Crystal & Symmetry & Case & Method & Calculated minimum direct band gap [eV] & experimental value \\
\hline
MgZn3S2Se2 & Pm & +3.6% shear strain between [001] and [100] & HSE06+D3(BJ) & 2.712 & - \\
TaNbO5 & Pm & +2.4% (001) biaxial strain & PBEsol & 2.009 & - \\
w-BN & P63mc & uniaxial strain ∥ [0001]: +1.5% & GW (G₀W₀@PBE) & 10.20 & BN (hexagonal (h-BN), P63/mmc): smallest direct gap 6.45 eV (film, doped, 300 K, photocurrent excitation spectroscopy) \\
Ge2HfTiO6 & P4/mmm & - & LDA & 1.601 & - \\
HfSe2 & - & sheet & PBE & 1.564 & - \\
ordered Sn0.5Si0.5O2 & F-43m & - & PBEsol & 2.953 & - \\
PbHgS2 & P3m1 & - & HSE06@PBE & 1.614 & - \\
NaH2OCl & Cmcm & at 1.5 GPa & PBE & 5.457 & - \\